r²SCAN run on Sr2EuMgSi2O8 in P-3, trigonal finished: atomic volume = 12.7 Å3/atom
PBEsol run on W3O6(P2O7) in P-62m, hexagonal finished: atomic volume = 14.2 Å3/atom; vs measured: W3O6(P2O7) (Pnma): volume = 13.77 Å³/atom (diffraction)
r²SCAN run on Li2CuVSe2S2 in Cmm2 finished: bulk modulus B = 17 GPa
r²SCAN run on ScAlO3 in P-6m2 finished: calculated density = 3.84 g/cc, decomposition energy ΔEd (compound minus competing phases) = 54 meV per atom, cohesion energy = 6.76 eV per atom; vs measured: ScAlO3 (perovskite, Pnma): density = 4.28 g/cm³
rev-vdW-DF2 run on palladium rhenium oxide PdRe2O8 in C222_1, orthorhombic finished: E_f = -1.39 eV per atom
PBEsol run on Sc3O4 in Pm-3m finished: E_f = -3.31 eV per atom
r²SCAN run on bismuth gallium oxide Bi2GaO5 in C2/c, monoclinic finished: calculated density = 7.61 g/cc, decomposition energy ΔEd (compound minus competing phases) = 87 meV per atom, cohesion energy = 4.09 eV per atom, density of states at the Fermi level = 0.08 per eV per atom
r²SCAN run on aluminum germanide AlGe2 in Pmma, orthorhombic finished: E_f = 0.04 eV per atom
HSE06 run on NaYSnTe3 in Imm2 finished: theoretical band gap = 1.64 eV
r2SCAN+rVV10 run on calcium lead selenide Ca3PbSe4 in Pm-3m, cubic finished: atomic volume = 26.7 Å3/atom
HSE06 run on rubidium thallium lead oxide Rb2Tl2PbO6 in C2/m, monoclinic finished: theoretical Eg^dir = 2.16 eV, theoretical band gap with SOC = 2.15 eV
r²SCAN run on (011) MgAlSiP3 surface in C222, orthorhombic finished: surface formation energy = 0.86 J/m²
r²SCAN run on AgBiO2 in P21/m finished: bulk modulus B = 45 GPa
HSE06 run on Ir4Ge3Sb6Te3 in R-3, rhombohedral finished: theoretical Eg^dir = 0.98 eV
a thermal average over PBEsol's bands (fitted to HSE06's, with spin-orbit coupling) run on hexagonal antiperovskite Ba3BiN, carriers: holes finished: hole conductivity effective mass (HSE06 bands) = 0.280 mₑ
r²SCAN run on strontium iridium oxide Sr2Ir3O8 in C2/m, monoclinic finished: net magnetization = 0.00 Bohr magnetons per atom